DFT results

Calculations on Sn2SSe in R-3m (on the lattice of Ge2SSe) with GGA-PBE yield a mean nearest-neighbour distance of 2.749 angstrom and a ⟨d⟩ from the Sn site to its 6 NNs of 2.771 angstrom.
Calculations on CSi₅ in P3̄m1, No. 164 with GGA-PBEsol yield a crystal density of 2.563 g/cm3, a mean nearest-neighbour distance of 2.120 angstrom, a unit-cell edge length a of 3.552 angstrom, a lattice constant c of 18.08 angstrom and a ⟨d⟩ from the C site to its 4 NNs of 2.064 angstrom.
With PBE+D3(BJ), we obtain for Al₈Te₄Se₃S in P3m1, No. 156 (-1.2% (0001) biaxial strain) a volume per atom of 26.4 Å3/atom.
With GGA-PBEsol, we obtain for Al4P3As in I-42m (-1% biaxial strain in the (001) plane) (remark: without LO-TO splitting) a highest-frequency Γ mode without LO–TO splitting of 436 cm⁻¹.
Calculations on CdSnO2 in I4mm (on the lattice of ZnSnO2) with DFT-LDA yield a theoretical band gap of 0.95 eV.
Calculations on ordered In₀.₅Al₁.₅O₃ in R3, No. 146 (-0.75% (101̄0) biaxial strain) with GGA-PBE yield an E_strain of 1.458 meV per atom and a mean biaxial stress (tension positive) of -2.910 GPa.
Calculations on LiAlSn₂P₄ in I4̄, No. 82 (pressure: 3 GPa) with GGA-PBE yield a unit-cell edge length a of 5.611 angstrom, a lattice constant c of 11.36 angstrom, a crystal density of 3.669 g/cm3, a mean nearest-neighbour distance of 2.405 angstrom, a min. Al–1NN distance of 2.369 angstrom and a maximum first-shell bond length around aluminum of 2.369 angstrom.
Calculations on NiAgAl2 in R3m with GGA-PBE yield a volume per atom of 15.1 Å3/atom.
Calculations on InAl2Sb3 in P3m1 (+0.5% uniaxial strain along [1-100]) with LAK yield a theoretical min. direct gap of 1.093 eV.
Calculations on Pb₄S₂SeTe in P3m1, No. 156 with PET-OMat-S (machine-learned potential) yield a GH of 6.65 GPa, an isotropic Young's modulus in the Voigt–Reuss–Hill (VRH) scheme of 18.58 GPa, an elastic constant C11 of 44.30 GPa, an elastic constant C12 of 37.23 GPa, an elastic constant C13 of 18.61 GPa and an elastic constant C33 of 40.01 GPa.
In experiments on unstrained ZnS (zincblende, F-43m), the band gap is 3.68 eV (300 K). Calculations on zinc-blende ZnS in F4̄3m, No. 216 (+1% (001) biaxial strain) with HSE06@PBE yield a theoretical min. direct gap of 3.318 eV.
Calculations on VTiCN in P4/mmm, No. 123 with PET-OMAD-S (machine-learned potential) (remark: without LO-TO splitting) yield a highest-frequency Γ mode without LO–TO splitting of 644 cm⁻¹.
As measured, FeGa3 (P42/mnm) has a volume of 16.07 Å³/atom (diffraction). With GGA-PBE, we obtain for iron trigallide in P4₂/mnm, No. 136 a volume per atom of 16.3 Å3/atom.
With GGA-PBEsol, we obtain for a 2D sheet of BiSb₃Te₆ a mean nearest-neighbour distance of 3.010 angstrom, a z_max − z_min of the atomic positions of 7.408 angstrom, a unit-cell edge length a of 4.264 angstrom, a cell parameter along the b axis of 7.394 angstrom and a mean first-shell distance ⟨R⟩ for the Te site of 3.080 angstrom.
Calculations on Sc₅AlN₆ in P2/m, No. 10 (under uniaxial strain of -3% in the [001] direction) with GGA-PBEsol yield a unit-cell edge length a of 5.446 angstrom, a cell parameter along the b axis of 3.138 angstrom, a lattice constant c of 7.409 angstrom, a crystal density of 4.403 g/cm3, a mean nearest-neighbour distance of 2.171 angstrom and a min. N–1NN distance of 2.127 angstrom.
Calculations on MoPb₂ in P6₂22, No. 180 with DFT-LDA yield an elastic constant C44 of 54.74 GPa, a Poisson's ratio (Voigt–Reuss–Hill average) of 0.300, a longitudinal wave velocity of the polycrystalline aggregate of 3.685 km/s, an aggregate shear-wave velocity VS of 1.970 km/s and a θD^el of 239.2 K.